First-principles data

MACE-MPA-0 (machine-learned potential) predicts that HfZrTi2O8 (Pm) has a volume of 11.2 Å³/atom.
PET-OMat-S (machine-learned potential) gives In6Al2N7P (Cm) a volume of 15.7 Å³/atom.
Stillinger-Weber (force field) predicts that Cd5S2Se2Te (#119) (-3% uniaxial strain parallel to [001]) has a volume of 27.3 Å³/atom.
GGA-PBE gives B2 RuTi (#221) (+2.4% uniaxial strain parallel to [110]) a volume of 14.7 Å³/atom. In the lab, unstrained RuTi (Pm-3m) shows a volume of 14.47 Å³/atom (diffraction).
GGA-PBE gives SnAuTlF6 (#156) a volume of 17.5 Å³/atom.
EAM (force field) gives AlCu (#166) a volume of 14.4 Å³/atom. When AlCu (C2/m) is measured, the volume is 14.03 Å³/atom (diffraction).
GGA-PBEsol predicts that Nb2CSi (#166) has a volume of 13.9 Å³/atom.
GFN1-xTB (tight binding) gives Ag3CuBr4 (R-3m) a volume of 23.7 Å³/atom.
DFT-LDA gives A15 PbV3 (#223) a volume of 14.8 Å³/atom. As measured, it has a volume of 15.04 Å³/atom (diffraction).
vdW-DF2 gives zirconium ditelluride (#164) a volume of 35.8 Å³/atom.
PBE+D3(BJ) predicts that AlGaNAs (Pmm2) has a volume of 16.2 Å³/atom.
SevenNet-0 (machine-learned potential) predicts that C14 Mn2Ti (under biaxial strain of +2% in the (0001) plane) has a volume of 12.9 Å³/atom. When unstrained Mn2Ti (P63/mmc) is measured, the volume is 13.38 Å³/atom (diffraction).
r²SCAN gives ZnSnO2 (#8) (pressurized to 12 GPa) (remark: doubtful: this method may have relaxed the cell to another structure than the given one) a volume of 13.2 Å³/atom.
GGA-PBEsol gives TaVO4 (#119) (under biaxial strain of -3% in the (110) plane) a volume of 11.7 Å³/atom.
GGA-PBE predicts that GeHfO3 (#38) (pressurized to 9 GPa) has a volume of 13.4 Å³/atom.
PW91 predicts that Al2Ba (#227) has a volume of 25.9 Å³/atom.
PW91 gives ScNbMo2Fe2 (Imm2) (-1% uniaxial strain along [010]) a volume of 15.3 Å³/atom.
PBE+D3 predicts that antimony selenide (#12) has a volume of 28.0 Å³/atom. Experiment gives Sb2Se3 (Pnma) a volume of 27.09 Å³/atom (diffraction).
GGA-PBE predicts that PtRuNa4Sb4 (#12) (+1.5% uniaxial strain parallel to [010]) has a volume of 26.0 Å³/atom.
GGA-PBE gives Pb5STe4 (I4/mmm) (at 3 GPa) a volume of 31.8 Å³/atom.
PET-OMat-S (machine-learned potential) predicts that PrNi2Si2 (I4/mmm) has a volume of 16.0 Å³/atom. When it is measured, the volume is 15.72 Å³/atom (diffraction).
GGA-PBE predicts that SnPbCd2Li4 (#166) has a volume of 19.6 Å³/atom.
MACE-MPA-0 (machine-learned potential) predicts that HfGe2TiO8 (#21) has a volume of 12.0 Å³/atom.
DFT-LDA gives PdNi (#164) a volume of 12.3 Å³/atom.